DFT results

tetragonal SrCa3Ni4C4 in I-42m
functional: HSE
volume: 16.3 Å³ per atom

cubic aluminum antimonide, under uniaxial strain of -1% in the [110] direction
functional: PBEsol+D3(BJ)
volume: 28.6 Å³ per atom
experiment: unstrained AlSb (F-43m): volume = 28.86 Å³/atom (diffraction)

TiW in Cmmm
functional: r²SCAN
volume: 16.1 Å³ per atom

orthorhombic Ta3Rh5 in Amm2
functional: HSE12
volume: 15.0 Å³ per atom

orthorhombic MoPt2 in Immm, +1.6% (100) biaxial strain
functional: r2SCAN+SOC
volume: 15.4 Å³ per atom
experiment: unstrained MoPt2 (Immm): volume = 14.77 Å³/atom (diffraction)

rhombohedral RbYS2 in R3m
functional: SevenNet-0 (machine-learned potential)
volume: 28.0 Å³ per atom
experiment: RbYS2 (R-3m): volume = 26.95 Å³/atom (302 K, diffraction)

orthorhombic Ag3NbS2Te2 in Cmm2
functional: r²SCAN
volume: 30.1 Å³ per atom

wurtz-stannite AgCd2GaSe4
functional: HISS
volume: 26.6 Å³ per atom

trigonal HgZn5S3Se3 in P3m1
functional: BEEF-vdW
volume: 23.4 Å³ per atom

rhombohedral WTiCN in R3m, pressurized to 7.5 GPa
functional: PET-OMat-S (machine-learned potential)
volume: 9.9 Å³ per atom

orthorhombic VWIrCu in Pmmm
functional: HSE
volume: 13.5 Å³ per atom

rhombohedral SnGeSeTe in R3m
functional: r²SCAN
volume: 28.2 Å³ per atom

NbRuSi in P-6m2, +1% biaxial strain in the (10-10) plane
functional: HSE
volume: 14.7 Å³ per atom

tetragonal PtS (platinum(II) sulfide) in P42/m, +1.5% (001) biaxial strain
functional: r²SCAN
volume: 17.5 Å³ per atom
experiment: unstrained PtS (P42/mmc): volume = 18.36 Å³/atom (diffraction)

monoclinic HfZrSe2Te2 in P2/m
functional: LDA
volume: 25.6 Å³ per atom

trigonal Sn2GePb5 in P3m1
functional: PET-OMat-S (machine-learned potential)
volume: 39.3 Å³ per atom

trigonal CuAlS2 (copper aluminum disulfide) in P3m1
functional: LDA
volume: 15.8 Å³ per atom
experiment: CuAlS2 (I-42d): volume = 18.57 Å³/atom (diffraction)

orthorhombic InAl3As4 in Pmm2
functional: rev-vdW-DF2
volume: 24.6 Å³ per atom

tetragonal NaSbW2O8 in I-4
functional: r²SCAN
volume: 12.8 Å³ per atom

tetragonal ZrInSe in P4/nmm
functional: SCAN+rVV10
volume: 21.5 Å³ per atom

triclinic KCdSbBrCl5 in P1
functional: HSE
volume: 32.6 Å³ per atom

cadmium germanium phosphide chalcopyrite
functional: r²SCAN
volume: 22.5 Å³ per atom
experiment: volume = 22.15 Å³/atom (diffraction)

monoclinic CdMgZnTe3 in Cm
functional: GGA-PBEsol
volume: 31.7 Å³ per atom

orthorhombic W2IrRh5 in Amm2
functional: r²SCAN
volume: 14.1 Å³ per atom